La$_{3}$YLu$_{2}$O$_{9}$ (space group P3m1), (10$\bar{1}$0) biaxial strain, ε = -1% / GGA-PBEsol / volume 14.3 A^3/atom
InGa$_{2}$BP$_{4}$ (space group R3m) / HSE / volume 19.4 A^3/atom
ordered Sc$_{0.625}$Ga$_{0.375}$N (space group P2/m) / r²SCAN / volume 10.7 A^3/atom
Cs$_{3}$Rb$_{2}$CuBiSb (space group R3m), under 2 GPa pressure / HSE / volume 39.2 A^3/atom
VMoB2 (space group P-1) / GGA-PBEsol / volume 9.6 A^3/atom
TiWCo6 (space group Fm-3m) / PET-OMat-S (machine-learned potential) / volume 11.5 A^3/atom
TiNi4Pt5 (space group P4/mmm) / r²SCAN (remark: doubtful) / volume 13.5 A^3/atom
Li$_{4}$OBr$_{2}$ (space group I4/mmm) / AM05 / volume 15.1 A^3/atom
CoPtF$_{6}$ (space group R$\bar{3}$) / GGA-PBEsol / volume 12.2 A^3/atom [expt.: volume = 12.46 Å³/atom (diffraction)]
Ge4Si5C3 (space group Pm) / r²SCAN / volume 16.1 A^3/atom
U2Ir2In (space group P4/mbm) / MACE-MPA-0 (machine-learned potential) / volume 20.9 A^3/atom
Pd$_{2}$AuAgSn$_{4}$ (space group P$\bar{3}$m1), [0001] axis strained uniaxially by +1.5% / PET-OMat-S (machine-learned potential) / volume 22.3 A^3/atom
K2HgCl4 (space group C2/m) / SevenNet-0+D3(BJ) (machine-learned potential) (remark: doubtful: it relaxed to a cell whose proportions differ from the given one's by over 8%) / volume 28.1 A^3/atom [expt.: K2HgCl4 (Pnma): volume = 30.60 Å³/atom (diffraction)]
Ru3OsTe4Se4 (space group C2/m), -0.75% uniaxial strain along [100] / MACE-MPA-0 (machine-learned potential) / volume 21.3 A^3/atom
C$_{18}$H$_{16}$N$_{2}$O$_{4}$ (space group P$\bar{1}$), under 1.5 GPa pressure / rVV10 / volume 8.6 A^3/atom [expt.: C18H16N2O4 (P-1) at ambient pressure: volume = 9.92 Å³/atom (293 K, diffraction)]
Ga$_{3}$AlP$_{2}$SbAs (space group P1) / PET-MAD-S 1.6+D3(BJ) (machine-learned potential) / volume 22.6 A^3/atom
Ge7Se6Te (space group C2/m), at 6 GPa / GAM / volume 22.9 A^3/atom
InBi (space group P4/nmm), -1.2% biaxial strain in the (100) plane / r²SCAN / volume 31.2 A^3/atom [expt.: unstrained InBi (P4/nmm): volume = 29.88 Å³/atom (diffraction)]
SbAl$_{3}$N$_{2}$P$_{2}$ (space group P3m1) / r²SCAN / volume 15.6 A^3/atom
CaPt$_{2}$GaSn (space group P4/nmm) / r²SCAN / volume 20.6 A^3/atom
YNi2TaO6 (space group R3) / GGA-PBEsol / volume 11.1 A^3/atom
Li3AsO4 (space group P-43n), +1.5% biaxial strain in the (001) plane / HSE / volume 10.5 A^3/atom
BaSr$_{2}$AlO$_{4}$F (space group I4/mcm), (110) biaxial strain, ε = -1.6% / r²SCAN / volume 14.5 A^3/atom
Hf$_{3}$SSe$_{5}$ (space group P31m) / rev-vdW-DF2 / volume 24.4 A^3/atom
3C-barium ruthenate, under 12 GPa pressure / r²SCAN / volume 12.3 A^3/atom [expt.: BaRuO3 (R-3m) at ambient pressure: volume = 13.78 Å³/atom (diffraction)]
K$_{4}$Au$_{2}$PBi (space group Amm2), [100] axis strained uniaxially by -1% / GGA-PBEsol / volume 31.1 A^3/atom
PtNi3 (space group I4/mmm) / HSE / volume 12.4 A^3/atom
Sc2Ag2Cu2CdIn (space group P-4m2) / r²SCAN / volume 17.6 A^3/atom
La$_{2}$Ir$_{3}$GaSi$_{4}$ (space group P$\bar{4}$m2), under 1.5 GPa pressure / GGA-PBEsol / volume 17.5 A^3/atom
Ru5Au (space group P4/mmm) / r²SCAN / volume 14.2 A^3/atom
ordered Mg$_{0.25}$Hg$_{0.75}$S (space group R3m), (11$\bar{2}$0) biaxial strain, ε = +4.5% / r²SCAN / volume 26.4 A^3/atom
PbMn2Cl6 (space group P-31m), -2% uniaxial strain along [0001] / GGA-PBEsol / volume 24.5 A^3/atom